Calculated properties

At the SevenNet-l3i5 (machine-learned potential) level, MAX-phase GaTa2C (+1.2% isotropic strain within the (0001) plane) shows an E(ε) − E(0) of 2.797 meV per atom and an average in-plane stress (σxx + σyy)/2 (tensile > 0) of 2.537 GPa.
At the WC level, α-IrV (under uniaxial strain of -1.5% in the [100] direction) shows a calculated band gap Eg of 0.00 eV.
According to HISS+SOC, Li2CdI4 (space group Cmmm) has a calculated band gap Eg of 3.21 eV.
At the PBEsol level, tetragonal Mg4Na2Cs2As3P (space group I4mm, no. 107) (pressurized to 4 GPa) (remark: without LO-TO splitting) shows a highest Γ-point phonon frequency of 367 cm^-1.
According to HLE17, orthorhombic Tl3KFr2Cl6 (space group Amm2, no. 38) has a calculated band gap Eg of 4.39 eV.
According to r2SCAN, TiPdAl (space group P63/mmc) has a V/N of 15.2 Å³/atom.
At the rVV10 level, orthorhombic YAt3 (space group Cmcm, no. 63) shows a lowest q = 0 optical phonon frequency ν_opt (minus sign if imaginary) of 19.99 cm^-1.
At the PBEsol level, wurtzite MnTe (space group P63mc) (remark: not the ground state; without LO-TO splitting) shows a highest Γ-point phonon frequency of 186 cm^-1. In the lab, MnTe (F-43m) shows a highest zone-centre phonon of 190 cm⁻¹ (film, 17 K, Raman scattering).